Computed values

At the AM05 level, Fe3SiW2 in P6_3/mmc (spin-parallel state) shows a highest spin moment of any atom of 1.397 μ_B.

At the LDA+U level, C4H16Cl4FeN2 in P21/c (at 1 GPa) shows a highest spin moment of any atom of 3.607 μ_B.

Experimentally, unstrained Pu2O3 (P-3m1) has an ordered moment of 0.6 μB (powder, for Pu, neutron diffraction below the Neel temperature of 19 K). At the PBEsol level, Pu2O3 in P-3m1 (+3.6% uniaxial strain along [11-20], other dimensions held) shows a highest spin moment of any atom of 4.226 μ_B and a stress along the uniaxial loading direction (positive for tension) of 7.421 GPa.

According to mBJ, Rb2AgCrI6 in P-3m1 has a highest spin moment of any atom of 2.800 μ_B.

According to r2SCAN, CuCoRhF6 in P312 (remark: doubtful: the run may have ended in a false, metastable or unconverged electronic or spin state) has a highest spin moment of any atom of 2.610 μ_B.

According to BLYP+SOC, Sc5Co4In in P4/mmm has a highest spin moment of any atom of 0.550 μ_B and a maximum absolute local orbital moment of 0.025 μ_B.

According to HSE06, Bi2CoFeO8 in Cmmm (ε_biax = +1.5% in the (100) plane) has a highest spin moment of any atom of 2.438 μ_B.

At the LDA level, TeV in Cmcm shows a highest spin moment of any atom of 2.373 μ_B.

According to HSE06, CrO8Sn2Ta in Immm has a highest spin moment of any atom of 2.602 μ_B.

At the r2SCAN level, Co2NiPt in Amm2 shows a highest spin moment of any atom of 2.051 μ_B.

At the HSE06 level, BaTaRhO6 in P312 shows a highest spin moment of any atom of 1.230 μ_B.

At the r2SCAN level, CoO6PdSr in P-31m (-2% uniaxial deformation along [0001]) shows a highest spin moment of any atom of 1.155 μ_B and a stress along the uniaxial loading direction (positive for tension) of -1.639 GPa.

According to MVS, Cr4Zn2CP in P-3m1 (remark: doubtful) has a highest spin moment of any atom of 2.551 μ_B.

According to HSE06+D3(BJ), FeTaTe2 in P3m1 (magnetic ordering: UUD) has a highest spin moment of any atom of 2.575 μ_B.

At the LDA level, MoTe6V2 in P-6m2 shows a highest spin moment of any atom of 0.757 μ_B.

According to HSE06, CrMn2Se6 in C2/m has a highest spin moment of any atom of 3.646 μ_B.